[PET-OMAD-S (machine-learned potential)] trigonal Cd₅MgS₅Se in P3m1: formation energy = -0.75 eV per atom
[DFT (LDA)] monoclinic CaMn₂Si₄O₁₂ in C2: largest on-site spin moment = 3.564 μB
[HSE06@PBE] 4H-zinc sulfide, initial symmetry P63mc, configuration 2: calculated lowest direct band-gap energy E_dir = 3.465 eV [lab value: band gap 3.85 eV (4H)]
[DFT (LDA)] hexagonal TiMoS₄ in P6̄m2, (0001)-plane biaxial strain: -3% (remark: doubtful): average DOS within approximately ±0.2 eV of the Fermi level = 0.172 states/eV per atom
[DFT-PBEsol] GeSiO4 in P3, P3 order with 50% unlike pairs (remark: doubtful: it includes the strain energy of another functional's geometry): relative energy vs. P321 ordering = 4.147 meV atom⁻¹
[rSCAN] SiGe5N8 in Pm, +2% biaxial strain in the (001) plane: calculated band-gap energy = 2.33 eV
[DFT-HSE06] gallium telluride, 2D form: E_vac − E_VBM = 5.74 eV
[DFT (LDA)] cubic Sn₃SiGe₄ in P4̄3m (remark: doubtful): average DOS within approximately ±0.2 eV of the Fermi level = 0.017 states/eV per atom
[DFT-r2SCAN] trigonal Na₄PNI₂ in P3m1: average DOS within approximately ±0.2 eV of the Fermi level = 0.219 states/eV per atom
[DFT (LDA)] ZnP4 in P21/c: formation energy = -0.12 eV per atom
[WC] CaCu5-type GdCo₅, uniaxial [0001] strain of -3%: total magnetic moment per atom = 2.34 μ_B/atom [lab value: unstrained GdCo5 (P6/mmm): saturation moment per atom 0.2283 μB (low-temperature experimental moment)]
[PBE+D3] rhombohedral InB₂P₃ in R3, (112̄0)-plane biaxial strain: -1%: hole effective mass (harmonic mean over directions) = 0.346 m₀
[DFT-r2SCAN] α-MoSi2 in I4/mmm: density of states at the Fermi level = 0.071 states/eV per atom
[DFT-PBEsol] rock salt lead selenide in Fm3̄m: mean atomic volume = 29.6 Å^3/atom [lab value: volume 28.45 Å³/atom (120 K, diffraction)]
[DFT-HSE06] KLaMoO4 in P4/nmm: largest on-site spin moment = 0.672 μB
[vdW-DF2] orthorhombic K₂FeO₃ in Cmcm: largest on-site spin moment = 2.756 μB